PBE0 predicts that Fr2MoCuI6 [Fm-3m] (under 0.5 GPa pressure) (remark: not the ground state) has a maximum site-projected spin moment of 2.594 μ_B.

PET-OMat-S+D3(BJ) (machine-learned potential) gives AuAlS2 [P2/c] (+2.25% strain applied along the [001] axis) a softest optical mode frequency at q = 0 (negative if unstable) of 44.73 cm^-1.

rev-vdW-DF2 gives YInSe3 [R3m] a bulk modulus B0 of 34 GPa.

mBEEF predicts that MgY2ZrN4 [I-42m] has an electron effective mass m* of 0.82 m0.

r2SCAN meta-GGA predicts that HfMo2Se2Te4 [P-6m2] (remark: doubtful: it includes the strain energy of another functional's geometry) has an E_f of -0.64 eV atom⁻¹.

HISS gives Y2AlN3 [Immm] (+2.4% biaxial strain in the (010) plane, other dimensions held) a theoretical band-gap energy of 2.22 eV.

r2SCAN meta-GGA predicts that Ti4CuAlN2 [P-6m2] has an ab-plane electron-phonon resistivity at 300 K of 38.11 μΩ·cm, a phonon-induced electrical resistivity in the c direction at 300 K of 92.50 μΩ·cm, an electron-phonon coupling constant λ of 0.523 and an average distance an electron travels between collisions at 300 K of 4.038 nm.

MACE-MPA-0 (machine-learned potential) gives AuCuGa2O4 [P-6m2] (under 16 GPa pressure) (remark: without LO-TO splitting) a highest optical phonon frequency at Γ of 726 cm^-1.

TPSSh gives AgGaS2 [Cc] a theoretical band-gap energy of 1.95 eV. Experiment gives AgGaS2 (I-42d) a band gap of 2.73 eV.

HSE06 hybrid DFT predicts that Cd2PdPtH8 [C2/m] (on the lattice of Ca2PdPtH8) has a theoretical band-gap energy of 2.12 eV.

r2SCAN meta-GGA predicts that Cs2AsF5 [I4mm] has a mean atomic volume of 22.7 Å^3/atom.

SCAN predicts that beta-Sn [I41/amd] (+1% uniaxial strain along [001]) has an electronic density of states near the Fermi level (within about 0.2 eV) of 0.453 states/eV per atom, an avg. Fermi velocity vF of 13.19 10⁵ m/s, an E_strain of 0.609 meV/atom and a uniaxial stress (tension positive) of 0.685 GPa.

r2SCAN meta-GGA predicts that Ag2B2SSe3 [C2] has an electron effective mass m* of 0.30 m0.

MACE-MPA-0 (machine-learned potential) gives Zr3TiN4O2 [Amm2] a shear modulus (VRH average) of 22.33 GPa, a VRH-averaged elastic modulus E of 63.39 GPa, an ω_max(Γ) of the simulation cell of 761.6 cm^-1, an alloy formation enthalpy from the I4/mmm parent compounds Zr2N2O and Ti2N2O of 19.02 meV/atom, a Voigt-Reuss-Hill Poisson ratio ν_VRH of 0.419 and a polycrystalline longitudinal elastic wave velocity vl of 6.387 km/s.

PET-OMat-S (machine-learned potential) predicts that Nb5Ag [P4/mmm] has a mean atomic volume of 18.3 Å^3/atom.

HSE06+D3(BJ) predicts that F [I4/m] (at 2 GPa) has a theoretical band-gap energy of 6.59 eV.

r2SCAN meta-GGA predicts that ordered CaS0.5Se0.5 [R-3m] (-0.75% strain applied along the [0001] axis) has an a-axis length of 4.124 angstrom, a unit-cell edge length c of 20.03 angstrom, a mass per unit volume of 3.227 g/cm^3, a mean distance to the closest neighbouring atom of 2.892 angstrom, a shortest Ca–neighbor distance in the first coordination shell of 2.875 angstrom and a d_max from Ca to its first coordination shell of 2.942 angstrom.

DFT (PBEsol) predicts that Ga2B4As3Sb3 [P3m1] has a Debye temperature (elastic) of 423.3 K.

LDA (VWN) predicts that ordered TaSi0.5Ge0.5 [Cmmm] has an electronic density of states near the Fermi level (within about 0.2 eV) of 0.438 states/eV per atom and an avg. Fermi velocity vF of 7.165 10⁵ m/s.

DFT (PBEsol) predicts that Nb7Pt [I4/mmm] (cell parameters taken from V7Pt) has an electronic density of states near the Fermi level (within about 0.2 eV) of 0.650 states/eV per atom.

HSE06 hybrid DFT predicts that primitive-mixed CuAu Cu2ZnSnS4 ((001) biaxial strain, ε = -3.6%) has a theoretical band-gap energy of 1.17 eV.

HSE06 hybrid DFT gives NiCu3Mg2 [P-3m1] (cell parameters taken from NiCu3Al2) a theoretical band-gap energy of 0.00 eV.

HSE06 hybrid DFT gives BaBi2S4 [Cmcm] an E_f of -0.94 eV atom⁻¹.

r2SCAN meta-GGA predicts that CaLu2O4 [Fd-3m] (remark: doubtful) has a direction-averaged hole mass mh (harmonic mean) of 1.801 m0.

HISS predicts that ordered Cd0.2Hg0.8Se0.8Te0.2 [Cm] has a theoretical band-gap energy of 0.35 eV.

rVV10 gives SiSTe [R-3m] (-0.75% biaxial strain in the (0001) plane) a mean atomic volume of 23.1 Å^3/atom.

PET-OMat-S (machine-learned potential) gives scheelite-type ScVO4 ((001) biaxial strain, ε = -0.75%) a mean atomic volume of 10.8 Å^3/atom. Measurements on unstrained ScVO4 (I41/amd) find a volume of 11.79 Å³/atom (296 K, diffraction).

GAM predicts that Ti3MgC [Pm-3m] (on the lattice of Ti3AlC) has an electronic density of states near the Fermi level (within about 0.2 eV) of 0.559 states/eV per atom.

r2SCAN meta-GGA predicts that In5NP4 [R3m] (-1.5% uniaxial strain along [0001]) (remark: without LO-TO splitting) has a highest optical phonon frequency at Γ of 514 cm^-1.

QSGW predicts that ZnSc2HfO6 [R-3] has a theoretical band-gap energy of 7.47 eV.

r2SCAN meta-GGA gives C16 Zr2Fe a mean atomic volume of 18.6 Å^3/atom. In the lab, it shows a volume of 19.01 Å³/atom (diffraction).

WC gives BaAg2Ge2 [I4/mmm] an E_f of -0.38 eV atom⁻¹.